We ran GGA-PBEsol on IrNi5Cu2Al8 (Cmmm) and found that its longest center-to-vertex distance in the Ni coordination polyhedron is 2.523 angstrom.
We ran DFT-LDA on Cd1 Hg1 Se2 (P-4m2, tetragonal) (-4.5% biaxial strain in the (001) plane, other dimensions held) and found that its lowest zone-centre optic mode frequency (negative when imaginary) is -30.71 cm-1.
We ran DFT-LDA on ZnBi2SnO6 (R3) and found that its computed smallest direct gap is 3.225 eV.
As measured, FeCo2Ge (Fm-3m) has a formation enthalpy of -46.39 kJ/mol (powder, 298 K, high-temperature direct synthesis calorimetry). When L21 FeCo2Ge is calculated with GGA-PBEsol, the formation enthalpy is -0.19 eV atom⁻¹.
We ran GGA-PBE on Cd2 Hg1 Mg2 S5 (P3m1, trigonal) and found that its density ρ is 4.205 g/cc, its average nearest-neighbor distance is 2.517 angstrom, its unit-cell parameter a is 4.152 angstrom, its c-axis lattice parameter is 33.55 angstrom and its average distance from the S site to its 4 nearest neighbors is 2.535 angstrom.
When Mo1 O6 W1 (P4/mmm, tetragonal) is calculated with r2SCAN meta-GGA (remark: doubtful: it includes the strain energy of another functional's geometry), the formation enthalpy is -2.14 eV atom⁻¹.
As measured, Si0.5Ge0.5 (diamond-type random alloy, Fd-3m) has a highest zone-centre phonon of 490 cm⁻¹ (film, 300 K, Raman scattering). When SiGe (Pmma) (+3% biaxial strain in the (010) plane) is calculated with GFN1-xTB (tight binding) (remark: without LO-TO splitting), the maximum zone-center phonon frequency (no LO-TO splitting) is 376 cm-1.
We ran SevenNet-l3i5 (machine-learned potential) on Li2HCl (R-3m) and found that its volume per atom is 13.3 Å³ per atom.
When a sheet of NbSeTe is calculated with r2SCAN meta-GGA, the DOS within ~0.2 eV of EF is 0.676 states/eV per atom.
When HfPtS4 (P2/m) (-1.2% biaxial strain in the (100) plane) is calculated with optB88-vdW, the volume per atom is 20.5 Å³ per atom.
We ran RPBE on Cd4 S1 Se1 Te2 (Pm, monoclinic) (+2.4% biaxial strain in the (001) plane) and found that its E(ε) − E(0) is 5.169 meV atom⁻¹ and its average in-plane stress (tensile positive) is 1.338 GPa.
When Ca2BiTaO6 (P21/c) (at 16 GPa) is calculated with r²SCAN+rVV10, the computed energy band gap is 0.00 eV.
We ran r²SCAN+D3(BJ) on Ge2 Hg3 K2 Te8 (C2, monoclinic) and found that its computed energy band gap is 0.89 eV.
We ran PBE+D3(BJ) on Al1 Ga3 P2 Sb2 (I212121, orthorhombic) (remark: doubtful: it includes the strain energy of another functional's geometry) and found that its formation enthalpy is -0.21 eV atom⁻¹.
When Al2 Cl1 N1 (P3m1, trigonal) is calculated with rVV10, the volume per atom is 18.7 Å³ per atom.
We ran DFT-LDA on Co1 Ir1 Ni1 Ta1 (Pmmm, orthorhombic) and found that its DOS within ~0.2 eV of EF is 0.787 states/eV per atom, its average Fermi velocity is 2.535 10⁵ m/s, its DOS spin polarization near EF is -20.83 % and its maximum local spin moment is 0.297 μB.